Zr5C2N3 [No. 12], +1.5% uniaxial strain parallel to [100]
functional: SevenNet-0 (machine-learned potential)
atomic volume: 13 Å³ per atom

Sr2TiSnO6 [No. 87], (001) biaxial strain, ε = +0.5%
functional: PET-MAD-S 1.6 (machine-learned potential)
atomic volume: 13 Å³ per atom

ScZr2C3 [I4/mmm], +1.5% biaxial strain in the (110) plane
functional: LDA
atomic volume: 13 Å³ per atom

zinc-blende SiGe [F-43m], +1.5% biaxial strain in the (001) plane
functional: r2SCAN
atomic volume: 22 Å³ per atom

In6Te7 [No. 11], at a pressure of 6 GPa
functional: PET-OMat-S (machine-learned potential)
atomic volume: 28 Å³ per atom

monoclinic AlGaO3 [C2/m]
functional: MACE-MPA-0 (machine-learned potential)
atomic volume: 10 Å³ per atom

Li12Mn4SO11 [No. 38]
functional: PBEsol
remark: not the ground state
atomic volume: 10 Å³ per atom

Pb2TiTaO6 [No. 123], +1.6% uniaxial strain parallel to [110]
functional: PBE
atomic volume: 13 Å³ per atom

InBN2 [R3m]
functional: PBEsol
atomic volume: 10 Å³ per atom

ordered AlP0.6As0.4 [No. 160]
functional: SevenNet-l3i5 (machine-learned potential)
atomic volume: 22 Å³ per atom

omega-titanium, (10-10) biaxial strain, ε = +1%
functional: r2SCAN
atomic volume: 17 Å³ per atom
expt.: unstrained Ti (P63/mmc): volume 17.66 Å³/atom (diffraction)

PdPtSn8 [No. 21]
functional: PET-MAD-S 1.6 (machine-learned potential)
atomic volume: 24 Å³ per atom

AsSb [R3m]
functional: PBE
atomic volume: 27 Å³ per atom
expt.: AsSb (R-3m): volume 25.35 Å³/atom (diffraction)

As2CO5 [No. 44]
functional: PBE+D3(BJ)
atomic volume: 12 Å³ per atom

FePS3 [C2/m]
functional: rVV10
remark: not the ground state
atomic volume: 20 Å³ per atom
expt.: volume 19.73 Å³/atom (diffraction)

GeSi2N4 [Pm], -3% uniaxial strain along [001]
functional: GFN1-xTB (tight binding)
atomic volume: 12 Å³ per atom

Cu3O2Se [P-6m2], at 7.5 GPa
functional: PBEsol
atomic volume: 13 Å³ per atom

tantala [No. 59], (010) biaxial strain, ε = -0.5%
functional: MACE-MPA-0+D3(BJ) (machine-learned potential)
remark: doubtful
atomic volume: 14 Å³ per atom
expt.: unstrained Ta2O5 (Pmmm): volume 12.73 Å³/atom (diffraction)

rhombohedral BTO, -1% uniaxial strain parallel to [0001]
functional: PBE
atomic volume: 13 Å³ per atom
expt.: unstrained BaTiO3 (R3m): volume 12.83 Å³/atom (diffraction)

Cr2WVN4 [No. 156]
functional: PBEsol
atomic volume: 9 Å³ per atom

Fe3CoNi8 [No. 47], (100) biaxial strain, ε = -2.25%
functional: EAM (force field)
atomic volume: 11 Å³ per atom

ordered Ba0.5Sr0.5ZrO3 [No. 123]
functional: LDA
atomic volume: 14 Å³ per atom

Sn3STe2 [No. 164], +1% uniaxial strain parallel to [0001]
functional: SevenNet-0 (machine-learned potential)
atomic volume: 30 Å³ per atom

Cd3SeTe2 [I-4m2], at 4.5 GPa
functional: PBEsol
atomic volume: 30 Å³ per atom